Simulation summary

| compound | space group | case | method | remark | result | experiment |
|---|---|---|---|---|---|---|
| V2Mn2FeAl | Cmcm | - | PET-OMat-S (machine-learned potential) | without LO-TO splitting | ω_max(Γ) 498 cm-1 | - |
| GeTiO3 | P4mm | at a pressure of 4 GPa | HSEsol | - | computed energy band gap 2.59 eV | - |
| Ag2Co2TeO6 | C2/m | - | r2SCAN+SOC | - | net magnetization 0.55 μB/atom | - |
| ScOI | C2/m | -3% (100) biaxial strain, out-of-plane dimension fixed | HSE06+D3 | doubtful: two programs disagree under rVV10 | energy difference ΔE with respect to the unstrained lattice 22.41 meV/atom | - |
| COSe | R3m | - | r2SCAN+D3(BJ) | - | elastic stiffness coefficient c13 1.18 GPa; elastic stiffness coefficient c33 32.39 GPa; elastic stiffness coefficient c44 2.75 GPa; isotropic Poisson ratio (VRH) 0.244 | - |
| Mo4S6TeSe | Pm | - | DFT-LDA | doubtful: it includes the strain energy of another functional's geometry | ΔE_f -0.95 eV/atom | - |
| WNi2Si2 | I4/mmm | - | GGA-PBEsol | - | ΔE_f -0.29 eV/atom | - |
| Pt4NiCu5 | P4/mmm | - | vdW-DF-cx | - | net magnetization 0.04 μB/atom | - |
| IrCo5 | P-62m | [1-100]–[0001] shear strain: +2.4% | DFT-LDA | - | density of states N(E) averaged over approximately E_F ± 0.2 eV 1.455 states/eV per atom; spin polarisation near the Fermi level 14.72 %; maximum local spin moment 1.450 μ_B; energy difference ΔE with respect to the unstrained lattice 2.399 meV/atom; τ_shear 2.989 GPa | - |
| K2FeRuO6 | R3m | -1% uniaxial strain along [0001] | GGA-PBEsol | - | density of states N(E) averaged over approximately E_F ± 0.2 eV 0.349 states/eV per atom; spin polarisation near the Fermi level -24.15 %; maximum local spin moment 1.154 μ_B; energy difference ΔE with respect to the unstrained lattice 0.437 meV/atom; applied uniaxial stress (σ > 0 for tension) -0.669 GPa | - |
| Na2Sc2As2O | I4/mmm | - | SCAN+rVV10 | doubtful: it includes the strain energy of another functional's geometry | ΔE_f -1.70 eV/atom | - |
| Sr3PbS4 | P4/mmm | - | PET-OMat-S+D3(BJ) (machine-learned potential) | - | average volume per atom 26.7 Å^3/atom | - |
| Nd3FeAlS7 | P63 | - | GGA-PBE | - | average volume per atom 21.6 Å^3/atom | - |
| C7H6N2 | P21 | - | DFT-LDA | - | m_e* 3.07 m_0 | - |
| ZnSnGePAs | P1 | - | PET-MAD-S 1.6 (machine-learned potential) | - | lowest optical phonon frequency at Γ (imaginary shown as negative) 64.24 cm-1 | - |
| ScSiIO6 | P312 | - | r²SCAN | - | average volume per atom 10.6 Å^3/atom | - |
| SrPbO3 | R-3c | - | LAK | - | ΔE_f -1.99 eV/atom | SrPbO3 (Pnma): formation enthalpy -949.4 kJ/mol, or -1.968 eV/atom (powder, 298.15 K, isoperibol solution calorimetry in 6M HCl) |
| HgZn3S4 | P3m1 | +1% biaxial strain in the (0001) plane | r²SCAN | doubtful | average electronic part of the relative permittivity 6.125; mean long-wavelength refractive index 2.475 | - |
| Hg2SnS2Te | I4/mmm | - | PET-MAD-S 1.6 (machine-learned potential) | - | average volume per atom 25.3 Å^3/atom | - |
| CaZn3O4 | Cm | P1 atomic arrangement with 46% mixed pairs | GGA-PBEsol | - | theoretical density 4.797 g/cm³; avg. NN distance r_NN 1.998 angstrom; unit-cell edge length a 10.56 angstrom; b-axis lattice constant 6.734 angstrom; unit cell dimension c 7.845 angstrom; ∠(a, c) of the conventional cell 131.9 deg | - |
| BeHgZn3Se5 | Imm2 | - | GGA-PBEsol | - | m_e* 0.09 m_0 | - |
| C10H12Br2CuN4O2 | P-1 | at a pressure of 1 GPa | HSE06+D3(BJ) | - | maximum local spin moment 0.639 μ_B | - |
| TaVS4 | C2/m | - | HSEsol | - | maximum local spin moment 1.528 μ_B | - |
| Ni3Sn-type Ni3In | - | - | GGA-PBEsol | - | elastic stiffness coefficient c13 121.4 GPa; elastic stiffness coefficient c33 317.7 GPa; elastic stiffness coefficient c44 61.08 GPa; maximum local spin moment 0.180 μ_B; isotropic Poisson ratio (VRH) 0.338; polycrystalline longitudinal elastic wave velocity v_l 5.192 km s⁻¹ | - |
| Pd4Ni3Sn2 | C2/m | - | HSE | - | density of states N(E) averaged over approximately E_F ± 0.2 eV 0.486 states/eV per atom | - |
| Ga2NP | R3m | at a pressure of 8 GPa | r²SCAN | - | average volume per atom 14.7 Å^3/atom | - |
| Cu2ZnSi2 | C2/m | constrained to the Ag2ZnSi2 lattice | DFT-LDA | - | density of states N(E) averaged over approximately E_F ± 0.2 eV 0.423 states/eV per atom | - |
| PbRuO3 | P21/m | - | GGA-PBEsol | - | Hill-averaged shear modulus G_H 37.87 GPa; modulus of elasticity (Hill average) 99.87 GPa; isotropic Poisson ratio (VRH) 0.319; polycrystalline longitudinal elastic wave velocity v_l 3.962 km s⁻¹; speed of sound (shear waves, polycrystal) 2.045 km s⁻¹ | - |
| IrSn2 | Fm-3m | ε_biax = -0.8% in the (001) plane | r²SCAN | - | density of states N(E) averaged over approximately E_F ± 0.2 eV 0.398 states/eV per atom; mean Fermi velocity ⟨v_F⟩ 8.095 10⁵ m/s; energy difference ΔE with respect to the unstrained lattice 1.359 meV/atom; mean biaxial stress (tension positive) -1.308 GPa | - |
| La3PbN2 | I4/mmm | - | M06-SX | - | density of states N(E) averaged over approximately E_F ± 0.2 eV 0.303 states/eV per atom | - |
| rock-salt RbF | Fm-3m | [001] axis strained uniaxially by +1% | HSE06@PBE | - | computed minimum direct band gap 7.921 eV | unstrained RbF (Fm-3m): band gap 10.3 eV |
| C3H9ClSi | P21/m | at a pressure of 4 GPa | r2SCAN+D3(BJ)-ATM | - | m_e* 1.07 m_0 | - |